DFT results

At the HSE06 hybrid DFT level, AsBaIPb (#25) shows a calculated electronic band gap of 0.52 eV.

At the PET-MAD-S 1.6 (machine-learned potential) level, ordered Ga₀.₇₅Al₀.₂₅Sb (#38) (ε_[010] = +2%, uniaxial) shows a strain energy per atom of 2.739 meV/atom and a stress along the uniaxial loading direction (positive for tension) of 1.512 GPa.

According to HSE06@PBE, ordered GaSe₀.₂₅S₀.₇₅ (#156) (+1.6% biaxial strain parallel to (0001), zero out-of-plane strain) has a calculated minimum direct band gap of 1.802 eV.

According to GGA-PBE, LaIn2BO6 (R32) has an average electron effective mass of 0.39 mₑ.

According to GGA-PBE, a 2D sheet of MoNbSe₂Te₂ (remark: doubtful) has a work function Φ of 4.96 eV.

At the MACE-MPA-0 (machine-learned potential) level, ordered Mg₀.₂₅Zn₀.₇₅S (#156) shows an enthalpy of formation of -0.96 eV per atom.

At the DFT-LDA level, O₄Ru (#15) (+1.5% biaxial strain parallel to (100)) shows an average volume per atom of 13.2 Å³/atom.

At the GGA-PBE level, ordered Zr₀.₅Ti₀.₅O₂ (#31) (ε_[100] = +3%, uniaxial) shows an a-axis length of 4.047 Å, a unit-cell edge length b of 6.326 Å, a unit-cell edge length c of 9.117 Å, a mass density of 2.889 g/cm3, a mean nearest-neighbour distance of 1.901 Å and a shortest Zr–neighbor distance in the first coordination shell of 1.980 Å. Experimentally, unstrained Zr0.5Ti0.5O2 (orthorhombic, Pbcn) has a density of 5.06 g/cm³.

According to GGA-PBEsol, 2H-AgGaO₂ has an average volume per atom of 11.9 Å³/atom. In experiments on AgGaO2 (Pna21), the volume is 13.59 Å³/atom (293 K, diffraction).

According to GGA-PBEsol, AgS (#15) has an average volume per atom of 19.0 Å³/atom.

At the LAK level, KCNSe (Pbcm) shows an average volume per atom of 22.3 Å³/atom.

According to GGA-PBEsol, K₄PbTe₃ (#140) (fixed Tl₄PbTe₃ cell) has a calculated minimum direct band gap of 0.672 eV.

According to GGA-PBEsol, Cu₂InS₄Sc (#82) has an average volume per atom of 20.6 Å³/atom.

According to DFT-LDA, O₅V₂ (#139) (at p = 1.5 GPa) has a DOS within ~0.2 eV of E_F of 0.327 states/eV per atom.

At the GW (G0W0@PBE) level, Bi₂O₂Se (#139) (ε_[001] = -1.6%, uniaxial) shows a calculated electronic band gap of 1.05 eV.

According to GGA-PBE, ordered Sn₀.₂₅Si₀.₇₅O₂ (#5) (+1% biaxial strain parallel to (001)) (remark: doubtful) has a harmonic mean of the directional hole effective masses of 3.040 mₑ.

According to GGA-PBEsol, hexagonal-diamond Ge (+1.5% biaxial strain parallel to (0001)) has an average volume per atom of 23.5 Å³/atom. Experiment gives unstrained Ge (Fd-3m) a volume of 22.63 Å³/atom (diffraction).

At the GGA-PBE level, AsBInSb (#25) (remark: without LO-TO splitting) shows a top zone-centre optical mode of 616 1/cm.

According to GGA-PBEsol, Hf5CN4 (R-3m) has a DOS within ~0.2 eV of E_F of 0.306 states/eV per atom.

At the rigid-ion Morse (force field) level, GeO₆Si₂ (#5) (+2.4% biaxial strain parallel to (001)) shows an average volume per atom of 14.4 Å³/atom.

According to GGA-PBE, Cd₂HgS₃ (#44) has a calculated electronic band gap of 0.58 eV.

According to GGA-PBE, Al₇As₆P (#44) (+0.5% biaxial strain parallel to (001)) has a strain energy per atom of 0.353 meV/atom and a direction-averaged in-plane stress σ_ip (positive for tension) of 0.540 GPa.

According to HSE06@PBE, Rb₂Se₃ (#36) has a calculated minimum direct band gap of 1.472 eV.

According to r2SCAN meta-GGA, Al₂LaLuO₆ (#121) (+1.2% biaxial strain parallel to (100)) has a calculated electronic band gap of 4.28 eV.